According to GGA-PBEsol, KAgCrO₄ (I4̄) has a volume of 19.8 Å³ per atom.

According to PET-OMAD-S (machine-learned potential), HfPt₂Al (Fm3̄m) has a volume of 16.3 Å³ per atom.

According to r²SCAN, CuCoSnS₄ (Imma) has a volume of 17.8 Å³ per atom.

According to r²SCAN, Ge5SSe4 (I4/m) has a volume of 21.6 Å³ per atom.

At the rVV10 level, carbon dioxide-III (Cmce) (4 GPa) shows a volume of 11.5 Å³ per atom. In the lab, CO2 (Pa-3) at ambient pressure shows a volume of 14.82 Å³/atom (150 K, diffraction).

At the r²SCAN+D3(BJ) level, C12H11Cl3CoN6 (P-1) (at 3 GPa) shows a volume of 10.1 Å³ per atom. As measured, C12H11Cl3CoN6 (P-1) at ambient pressure has a volume of 11.87 Å³/atom (100 K, diffraction).

According to PET-OMat-S (machine-learned potential), Sr3GeH2 (Cmcm) has a volume of 25.8 Å³ per atom.

According to r²SCAN, TiTaNiGa5 (P4/mmm) has a volume of 15.0 Å³ per atom.

At the r²SCAN level, Ta₆Mo (I4/mmm) (-1.5% biaxial strain parallel to (110)) shows a volume of 17.5 Å³ per atom.

At the GGA-PBEsol level, NiPt₃S₄ (Fmmm) shows a volume of 17.6 Å³ per atom.

At the SevenNet-0 (machine-learned potential) level, In₂AlN₃ (Cm) shows a volume of 14.1 Å³ per atom.

According to rVV10, CrMnO₂F₂ (Cmmm) has a volume of 10.9 Å³ per atom.